We ran GGA-PBE on rhombohedral Al₂BiVO₆ (R3) (in the ScBiAl₂O₆ lattice) and found that its net magnetic moment is 0.20 μB/atom.
We ran GGA-PBE on LuFe2O4 (C2/m) and found that its net magnetic moment is 0.00 μB/atom. Measurements on LuFe2O4 (charge-ordered layered rhombohedral-derived, R-3m) find a saturation moment per atom of 0.4143 μB (magnetisation).
When rhombohedral ZnMgO₂ (R3m) (+2.4% strain along the [112̄0] axis, no transverse cell relaxation) is calculated with PET-OMat-S (machine-learned potential), the energy relative to the unstrained cell is 4.362 meV/atom and the uniaxial stress, positive in tension is 4.680 GPa.
We ran GGA-PBE on monoclinic ZrGe₃O₈ (P2/m) and found that its formation energy is -1.98 eV/atom.
We ran B3LYP on SnSiO4 (Cmmm) and found that its computed smallest direct gap is 4.602 eV.
We ran SevenNet-0 (machine-learned potential) on orthorhombic Ti₂ZrHfBa₄O₁₂ (Amm2) and found that its volume is 14.4 Å³/atom.
When a nanosheet of InSbSeTe₂ (in the BiSbSeTe₂ lattice) is calculated with r²SCAN (remark: doubtful), the electron affinity is 4.91 eV.
We ran GGA-PBEsol on rhombohedral Zn₄CdS₅ (R3m) and found that its formation energy is -0.77 eV/atom.
We ran optB86b-vdW on cubic molybdenum (Im3̄m) and found that its volume is 15.5 Å³/atom. When it is measured, the volume is 15.59 Å³/atom (diffraction).
When příbramite (copper antimony diselenide) (under biaxial strain of -3% in the (010) plane) is calculated with PW91, the volume is 23.9 Å³/atom.
When In (Fm-3m) is calculated with WC+SOC, the density of states within about 0.2 eV of the Fermi level is 0.457 states/eV per atom and the mean Fermi velocity is 14.13 10⁵ m/s.
We ran r²SCAN on monoclinic Sb₄Bi₃Br₃ (C2/m) (at 4 gigapascals) (remark: doubtful) and found that its density of states within about 0.2 eV of the Fermi level is 0.329 states/eV per atom.
We ran MACE-MPA-0+D3(BJ) (machine-learned potential) on orthorhombic PbCs₂O₃ (Cmcm) and found that its volume is 22.7 Å³/atom.
We ran GGA-PBE on Y2InGaO6 (R3) (remark: doubtful: it includes the strain energy of another functional's geometry) and found that its formation energy is -2.58 eV/atom.
When tetragonal GaRbH₄ (I4̄m2) (strained +4.5% in shear between [001] and [110]) is calculated with vdW-DF-cx, the hole mass (harmonic mean over directions) is 0.989 m_e.
When TaMo3Te8 (P-6m2) is calculated with PET-OMat-S (machine-learned potential) (remark: doubtful: it includes the strain energy of another functional's geometry), the formation energy is -0.28 eV/atom.
When CuPt-ordered GaInSb₂ (at 4 gigapascals) is calculated with DFT-LDA, the lowest optical phonon at the zone centre (negative if imaginary) is 28.08 cm⁻¹.
When trigonal Al₂GaInN₄ (P3m1) (under biaxial strain of -1% in the (112̄0) plane) is calculated with SevenNet-0 (machine-learned potential), the volume is 12.1 Å³/atom.
When a sheet of ZrS2 (+4% uniaxial strain along a shortest lattice vector) is calculated with r²SCAN, the electron affinity is 5.17 eV.
We ran PBE+D3(BJ) on rhombohedral Bi₄S₃Te₃ (R3m) (ε_biax = +1% in the (0001) plane, all other strains zero) and found that its mean distance to the nearest neighbour is 2.965 Å, its shortest distance from S to its first shell of neighbours is 2.785 Å and its longest distance from S to its first shell of neighbours is 3.018 Å.
We ran GGA-PBEsol on trigonal lanthanum indate (P3m1) and found that its volume is 14.2 Å³/atom. Experimentally, LaInO3 (Pnma) has a volume of 13.97 Å³/atom (295 K, diffraction).
We ran WC on cubic NbSrO₃ and found that its density of states at the Fermi level is 0.237 states/eV per atom.
We ran MACE-MPA-0 (machine-learned potential) on HfTiVN3 (I4mm) (+2.4% biaxial strain in the (001) plane) and found that its energy relative to the unstrained cell is 17.41 meV/atom and its mean in-plane stress, positive in tension is 10.57 GPa.
When a sheet of Sn2STe (+1% biaxial strain in its plane) is calculated with GGA-PBE, the electron affinity is 3.49 eV.
When Sr2HfTiO6 (P4/mmm) (+0.5% uniaxial strain along [100]) is calculated with r²SCAN, the mean electron effective mass is 0.70 m_e.
When trigonal ReMo₃S₅Se₃ (P3m1) (ε_biax = +1.6% in the (0001) plane, all other strains zero) is calculated with LAK (remark: doubtful), the density of states within about 0.4 eV of the Fermi level is 0.150 states/eV per atom and the spin polarisation near the Fermi level is 60.34 %.
When orthorhombic AlB₃N₄ (Imm2) (at 1 gigapascals) is calculated with GLLB-SC, the computed smallest direct gap is 5.471 eV.
When CuAu-ordered InGaP₂ (P4̄m2) (at 1.5 gigapascals) is calculated with PBEsol+D3, the computed smallest direct gap is 1.003 eV. When Ga0.5In0.5P (alloy, F-43m) at ambient pressure is measured, the band gap is 1.9 eV (298 K, direct, random alloy (disordered Ga/In)).
When tetragonal WSnO₅ (I4mm) (at 3 gigapascals) is calculated with SevenNet-l3i5 (machine-learned potential), the volume is 18.6 Å³/atom.
When trigonal InAg (P3m1) (under biaxial strain of +1.6% in the (0001) plane) is calculated with GGA-PBEsol, the energy relative to the unstrained cell is 2.325 meV/atom and the mean in-plane stress, positive in tension is 1.135 GPa.
We ran PET-OMAD-S (machine-learned potential) on SnSi4C5 (P3m1) (-0.8% biaxial strain in the (0001) plane) and found that its lowest optical phonon at the zone centre (negative if imaginary) is 94.51 cm⁻¹.
When rhombohedral AlInPSb (R3m) (ε_biax = +2% in the (0001) plane, all other strains zero) is calculated with SevenNet-l3i5 (machine-learned potential), the energy relative to the unstrained cell is 7.915 meV/atom and the mean in-plane stress, positive in tension is 2.135 GPa.